6H-lead iodide
functional: r2SCAN+D3(BJ)
cell length a: 4.581 Å
c lattice constant: 21.28 Å
density: 5.936 g/cm3
avg. NN distance rNN: 3.242 Å
avg. interlayer spacing: 7.094 Å
experiment: a = 4.557 Å (10-layer polytype, X-ray diffraction); PbI2 (hexagonal, layered, P-3m1): density 6.2 g/cm³

MnNi3 (space group R-3m)
functional: DFT-PBEsol
magnetic moment: 1.12 Bohr magnetons per atom
experiment: MnNi3 (Cu3Au(L1_2) type, ordered, Pm-3m): saturation moment per atom 1.1 μB (extrapolated to 0 K, highest reported value)

monoclinic Ca2AlBiO6 (space group #14)
functional: DFT-r2SCAN
theoretical smallest valence-to-conduction band gap at the same k-point: 2.435 eV

cubic cesium manganese chloride (CsMnCl3) (space group #221), neutral Cl_Mn, 30-atom cell, from the pure elements
functional: r2SCAN+rVV10
remark: doubtful: it includes the strain energy of another functional's geometry
E_f: 4.95 eV